Crystal & Space group & experiment & Method & V/N [Å3/atom] \\
\hline
monoclinic Ca-Zn-Ga compound Ca$_{3}$Zn$_{4}$Ga$_{2}$ & No. 12 & - & DFT-r2SCAN & 21.4 \\
LaTiB4 & P6/mmm & - & DFT-r2SCAN & 10.9 \\
Sr2Cu3AuAs4 & P-4m2 & - & DFT-r2SCAN & 19.4 \\
rhombohedral Li$_{4}$PaPu$_{3}$S$_{8}$ (lithium protactinium plutonium sulfide) & No. 166 & - & DFT-r2SCAN & 21.6 \\
monoclinic MgICl & No. 11 & - & r2SCAN+rVV10 & 29.4 \\
Na3Y2PuTe6 & C2/m & - & r2SCAN+rVV10 & 31.6 \\
orthorhombic Nb$_{5}$P$_{3}$ (niobium phosphide) & No. 62 & - & DFT-r2SCAN & 15.8 \\
orthorhombic C$_{6}$H$_{2}$Cl$_{4}$InN$_{2}$S$_{4}$ & No. 63 & volume = 17.37 Å³/atom (298 K, diffraction) & r2SCAN+rVV10 & 16.8 \\
CaCu5-type ThCo$_{5}$ & - & volume = 14.43 Å³/atom (diffraction) & DFT-r2SCAN & 14.1 \\
triclinic V-Cr-Ir compound VCrIr$_{3}$ & No. 2 & - & DFT-r2SCAN & 13.7 \\
triclinic C$_{25}$H$_{34}$O$_{3}$ & No. 1 & - & r2SCAN+rVV10 & 8.2 \\
Zr3Ti2Cu3 & Immm & - & DFT-r2SCAN & 17.3 \\
tetragonal iron indium sulfide & No. 121 & - & r2SCAN+rVV10 & 24.1 \\
K2Co3S4 & Fddd & - & DFT-r2SCAN & 20.5 \\
tetragonal Sc-Mg-Cu compound Sc$_{4}$MgCu & No. 123 & - & DFT-r2SCAN & 21.9 \\
rhombohedral Ag$_{3}$TeSe$_{3}$Br & No. 160 & - & r2SCAN+rVV10 & 27.8 \\